Calculated properties

Hf3Fe (P4/mmm, #123) by MS0 → V/N 18 Å³ per atom
ordered SrZr0.5Ti0.5O3 (P21/c, #14) by SevenNet-0 (machine-learned potential) → G_H 81.87 GPa, polycrystalline Young's modulus (Hill) 209.3 GPa, Hill-averaged Poisson ratio 0.279, polycrystalline longitudinal elastic wave velocity v_l 7.215 km s⁻¹, speed of sound (shear waves, polycrystal) 3.997 km s⁻¹, Debye temperature derived from elastic moduli 559.6 K
aluminium monoselenide, free-standing 2D crystal by rev-vdW-DF2 (remark: without LO-TO splitting) → highest phonon wavenumber at q = 0 (without LO–TO splitting) 454 cm⁻¹
C5H10F6N2O4S2 (P21/c, #14) by rVV10 → E_form -0.8 eV per atom
GaN (P42/mnm) by HSE06 → V/N 12 Å³ per atom [experimental value: GaN (P63mc): volume = 11.52 Å³/atom (diffraction)]
HfS3 (P21/m) by SCAN0 → calculated E_g^dir 2.897 eV [experimental value: HfS3 (monoclinic ZrSe3-type, P21/m): smallest direct gap = 2.3 eV (nanostructure, UV-vis-NIR absorption)]
MoTaS2Se2 (P-6m2, #187) by r2SCAN+D3(BJ) → electronic density of states near the Fermi level (within about 0.2 eV) 0.455 states/eV per atom
monoclinic benzene (C6H6) (P21/c, #14), at p = 0.5 GPa by DD-r2SCANH → calculated bandgap energy 6.9 eV
Mg6SnO8 (Fm-3m, #225) by rigid-ion Morse (force field) → K_0 133 GPa
ordered Rb2MgSn0.5Si0.5 (Amm2, #38) by evGW@r2SCAN → calculated bandgap energy 0.7 eV
NiCo2Sn2 (Pmma) by PBEsol → E_form -0.2 eV per atom
TaSnTeS2Se (Cm) by HSE06 → calculated bandgap energy 0.0 eV
Be4CdTe5 (P3m1, #156) by GLLB-SC → hole conductivity effective mass (directional harmonic mean) 0.462 m₀
Y3FeSn (Pm-3m, #221) by PBEsol → crystal density 5.769 g/cm3, avg. NN distance r_NN 2.722 Å, unit-cell parameter a 5.027 Å, mean Y-site bond distance (CN = 2) 2.513 Å
Sr3AsClBr2 (P4/mmm, #123), +1% biaxial strain in (001), no Poisson relaxation by TASK → hole conductivity effective mass (directional harmonic mean) 0.530 m₀
YPdP (P-6m2) by LDA → calculated bandgap energy 0.0 eV
In2VF6 (C2/m, #12), antiferromagnetic order between adjacent (001) planes by r2SCAN → calculated bandgap energy 0.0 eV
AgYS2 (Amm2, #38) by PBEsol → E_form -1.3 eV per atom
C6H6INO (P21, #4), at p = 0.5 GPa by r2SCAN+D3(BJ) → V/N 11 Å³ per atom
niobium diboride (P6/mmm, #191), with the lattice vectors of WB2 by MACE-MPA-0 (machine-learned potential) → elastic constant C44 343.6 GPa, Hill-averaged Poisson ratio 0.176, polycrystalline longitudinal elastic wave velocity v_l 9.572 km s⁻¹, speed of sound (shear waves, polycrystal) 6.004 km s⁻¹, Debye temperature derived from elastic moduli 955.1 K [experimental value: unstrained NbB2 (P6/mmm): Debye temperature = 720 K (300 K)]
yttrium hexaboride (Pm-3m, #221) by LAK → electronic density of states near the Fermi level (within about 0.2 eV) 0.117 states/eV per atom
FeNi4In5 (P4/mmm, #123) by r2SCAN → magnetic moment per atom 0.2 μ_B/atom
BiGaSO6 (P312) by PET-OMAD-S+D3(BJ) (machine-learned potential) → V/N 11 Å³ per atom
Na4Y2ScInS8 (C2/m) by r2SCAN → E_form -1.8 eV per atom